Calculated properties

LDA gives cobalt monosulfide (P6₃/mmc) a density of states within about 0.4 eV of the Fermi energy of 0.957 states/eV per atom.
optPBE-vdW predicts that WTiMo₂Te₈ (Imm2) has a density of states within about 0.4 eV of the Fermi energy of 0.453 states/eV per atom.
HSE06 gives orthorhombic CaVO₃ (Pnma) a density of states within about 0.4 eV of the Fermi energy of 0.289 states/eV per atom.
rev-vdW-DF2 gives PdCrSe₄ (P2/m) (spins ferromagnetic) a density of states within about 0.4 eV of the Fermi energy of 0.477 states/eV per atom, an electron spin polarization in an energy window around E_F of 33.55 % and a maximum spin magnetic moment on a single atom of 2.603 Bohr magnetons.
r2SCAN gives Cs2LiFeC6N6 (Fm-3m) a density of states within about 0.4 eV of the Fermi energy of 0.249 states/eV per atom, an electron spin polarization in an energy window around E_F of -99.99 % and a maximum spin magnetic moment on a single atom of 0.902 Bohr magnetons.
r2SCAN predicts that Sc₃Sb₂Te (P6₃/mmc) (-1% uniaxial strain along [1-100]) has a density of states within about 0.4 eV of the Fermi energy of 0.418 states/eV per atom, an energy difference ΔE with respect to the unstrained lattice of 0.767 meV per atom and a stress along the uniaxial loading direction (positive for tension) of -0.883 GPa.
PBEsol gives Ba₂HfBiO₆ (C2/m) a density of states within about 0.4 eV of the Fermi energy of 0.198 states/eV per atom.
optB88-vdW gives NbSe2 (P63/mmc) a density of states within about 0.4 eV of the Fermi energy of 0.629 states/eV per atom.
SOGGA11 predicts that Ir₂RhSe₈ (P1̄) has a density of states within about 0.4 eV of the Fermi energy of 0.345 states/eV per atom.
EV93 predicts that TaMnSe₅ (P2₁/m) (+1.5% uniaxial strain along [010], other dimensions held) (remark: not the ground state) has a density of states within about 0.4 eV of the Fermi energy of 0.301 states/eV per atom, an electron spin polarization in an energy window around E_F of 60.85 % and a maximum spin magnetic moment on a single atom of 3.624 Bohr magnetons.
LDA predicts that InAu2Bi (Pmmn) has a density of states within about 0.4 eV of the Fermi energy of 0.379 states/eV per atom.
HISS+SOC predicts that TaV₂Ni₆Cd₃ (Cmmm) has a density of states within about 0.4 eV of the Fermi energy of 0.420 states/eV per atom.
TM gives AuSnBi (P4̄3m) (remark: doubtful) a density of states within about 0.4 eV of the Fermi energy of 0.499 states/eV per atom.
r2SCAN+rVV10 predicts that La2IrIn8 (P4/mmm) has a density of states within about 0.4 eV of the Fermi energy of 0.380 states/eV per atom.
LDA predicts that AuAg₂Sn₃ (P6₃/mmc) (on the lattice of AuCu2Sn3) has a density of states within about 0.4 eV of the Fermi energy of 0.307 states/eV per atom.
PBEsol predicts that Cr₃Rh₁₃ (Amm2) (at 16 GPa) (remark: doubtful) has a density of states within about 0.4 eV of the Fermi energy of 1.111 states/eV per atom, an electron spin polarization in an energy window around E_F of -0.01 % and a maximum spin magnetic moment on a single atom of 0.701 Bohr magnetons.
r2SCAN+D3(BJ) predicts that Sn₈Ge₇Si (P3m1) (+1.5% biaxial strain in the (11-20) plane) has a density of states within about 0.4 eV of the Fermi energy of 0.122 states/eV per atom.
PBEsol predicts that NbMoRu₂Co₂ (Cm) (-1.5% biaxial strain in the (001) plane, other dimensions held) has a density of states within about 0.4 eV of the Fermi energy of 1.013 states/eV per atom, an energy difference ΔE with respect to the unstrained lattice of 13.05 meV per atom and an average in-plane stress (tensile positive) of -10.55 GPa.
HSEsol predicts that Zr₅NbC₅ (C2/m) (+1.5% uniaxial strain along [001], other dimensions held) has a density of states within about 0.4 eV of the Fermi energy of 0.256 states/eV per atom, an energy difference ΔE with respect to the unstrained lattice of 4.018 meV per atom and a stress along the uniaxial loading direction (positive for tension) of 6.350 GPa.
optB86b-vdW predicts that Si₂CAs₄ (Aea2) has a density of states within about 0.4 eV of the Fermi energy of 0.156 states/eV per atom.
r2SCAN predicts that Cu2PtNiAl4 (Fmm2) has a density of states within about 0.4 eV of the Fermi energy of 0.231 states/eV per atom and a relative energy E_rel (reference: P4/mmm ordering) of -12.10 meV per atom.
r2SCAN predicts that MnAgCu₂ (R3̄m) has a density of states within about 0.4 eV of the Fermi energy of 0.327 states/eV per atom and a maximum spin magnetic moment on a single atom of 4.094 Bohr magnetons.
PBEsol gives NbMoCu₂Al₄ (P4̄m2) (remark: doubtful: it relaxed to a cell whose proportions differ from the given one's by over 8%) a density of states within about 0.4 eV of the Fermi energy of 0.632 states/eV per atom.
v2-sregTM predicts that HgVS₂ (Pmc2₁) (no spin) has a density of states within about 0.4 eV of the Fermi energy of 0.597 states/eV per atom.
PBEsol gives SrAg₂BiF₈ (P1̄) a density of states within about 0.4 eV of the Fermi energy of 0.477 states/eV per atom.
r2SCAN predicts that hematophanite (Pb₄Fe₃O₈Cl) has a density of states within about 0.4 eV of the Fermi energy of 0.159 states/eV per atom, an electron spin polarization in an energy window around E_F of -61.83 % and a maximum spin magnetic moment on a single atom of 4.091 Bohr magnetons. In the lab, it shows an ordered moment of 3.94 μB (for Fe, 10 K, neutron powder diffraction).
PBEsol predicts that SnGe₃Si₁₀ (R3m) (-2% biaxial strain in the (0001) plane) has a density of states within about 0.4 eV of the Fermi energy of 0.113 states/eV per atom, an energy difference ΔE with respect to the unstrained lattice of 9.362 meV per atom and an average in-plane stress (tensile positive) of -3.529 GPa.
r2SCAN gives Sc₉Al₃O₂ (P3̄m1) (-3.6% uniaxial strain along [11-20]) (remark: doubtful: the average over energy may be far from the value at the Fermi level itself, and can even change the other way) a density of states within about 0.4 eV of the Fermi energy of 0.832 states/eV per atom.
HSE06 gives VTaS₄ (Pnc2) a density of states within about 0.4 eV of the Fermi energy of 0.474 states/eV per atom.
r2SCAN gives Ti₄Ir₂Co₄NiPtAl₄ (I4̄2m) a density of states within about 0.4 eV of the Fermi energy of 0.331 states/eV per atom, an electron spin polarization in an energy window around E_F of 71.08 % and a maximum spin magnetic moment on a single atom of 1.459 Bohr magnetons.
HSE03 gives orthorhombic strontium molybdate(IV) (+1.6% biaxial strain in the (001) plane, other dimensions held) a density of states within about 0.4 eV of the Fermi energy of 0.340 states/eV per atom, an energy difference ΔE with respect to the unstrained lattice of 8.692 meV per atom and an average in-plane stress (tensile positive) of 6.805 GPa.
OFR2 gives Al5S6 (C2/m) a density of states within about 0.4 eV of the Fermi energy of 0.239 states/eV per atom.